Calculated properties

compound, symmetry, system, experiment, theory, average volume per atom [A^3/atom]
Ag₃HfRh₈, "P3m1, #156", -, -, PBEsol, 15.4
SrAg2Al2, P4/nmm, -, -, HSEsol, 21.6
LuIn2Ga2N5, Immm, -, -, r2SCAN, 11.6
Pt₂Al, "Pnma, #62", biaxially strained by +1.5% in the (100) plane, -, PET-OMat-S (machine-learned potential), 15.2
Ca₂CoO₃Br, "P4/nmm, #129", -, -, HSE06+D3(BJ), 14.0
MnPd₄, "P-1, #2", "ε_[010] = -0.5%, uniaxial", -, r2SCAN, 14.9
NaCaIrH6, I-4m2, -, -, PBEsol, 10.1
AgCuAl₄, "C2/m, #12", -, -, PBEsol, 15.3
chalcopyrite AgAlSe₂, -, "ε_[001] = -1%, uniaxial", unstrained AgAlSe2 (I-42d): volume = 23.83 Å³/atom (diffraction), WC, 24.1
Pb₂SnZnTe₄, "Pm, #6", -, -, r2SCAN, 38.5
C₁₆H₁₁N₃, "P-1, #2", at p = 2 GPa, "C16H11N3 (P-1) at ambient pressure: volume = 9.89 Å³/atom (293 K, diffraction)", rVV10, 8.6
SrIr₂O₆, "P-31m, #162", "ε_[0001] = +2.25%, uniaxial", -, r2SCAN, 14.3
Rh₂CoGe, "I4/mmm, #139", -, -, PBEsol, 12.8
Pt₆GaSn, "Fm-3m, #225", at p = 12 GPa, -, OFR2, 14.8
Hf₆SnBi₂, "P-62m, #189", -, -, r2SCAN, 22.8
ordered Sn₀.₅Si₀.₅P, "I-42d, #122", -, -, MS1, 21.6
Pt₄CoCuAl₆, "I4/mmm, #139", biaxially strained by +0.5% in the (001) plane, -, PBEsol, 13.6
Sc₄Sb₂PSe, "P4/mmm, #123", -, -, HISS, 22.4
LaZnSi, "P-6m2, #187", -, -, SCAN+rVV10, 22.2
UCo₄Al, "F-43m, #216", -, -, MACE-MPA-0 (machine-learned potential), 13.2
P, R-3m, +2.4% uniaxial strain along [0001], "unstrained P (Cmce): volume = 19.03 Å³/atom (293 K, diffraction)", rVV10, 25.9
Pd6In2SnSb, P-6m2, -, -, SevenNet-0 (machine-learned potential), 19.4
SrLiAs, "P6₃/mmc, #194", -, "SrLiAs (Pnma): volume = 23.13 Å³/atom (295 K, diffraction)", PBEsol, 23.1
MgTlO₆Br, "P312, #149", -, -, r2SCAN, 11.5
Hg2CuTi-type Mn₂CoGe, -, biaxially strained by -1.5% in the (001) plane, -, LDA, 10.8
C₁₀H₂₀MgO₁₂, "P-1, #2", at p = 1 GPa, "C10H20MgO12 (P-1) at ambient pressure: volume = 8.84 Å³/atom (296 K, diffraction)", PET-OMat-S+D3(BJ) (machine-learned potential), 8.2
TeAsI, "Cm, #8", "50% unlike-species pairs, Pm ordering", -, MACE-MPA-0+D3(BJ) (machine-learned potential), 31.1
TaW₇, "P4/mmm, #123", -, -, PET-MAD-S 1.6 (machine-learned potential), 16.2
Mn₆In₂N, "P4/mmm, #123", -, -, PET-OMat-S (machine-learned potential), 13.6
RhAgNiAl₅, "P3m1, #156", at p = 4 GPa, -, mBEEF, 14.5
ordered Cs₀.₅Rb₀.₅VN₂, "F-43m, #216", -, -, HSE06, 17.5
Zr2WSi2, P4/mbm, +2.4% biaxial strain in the (001) plane, -, r2SCAN, 17.5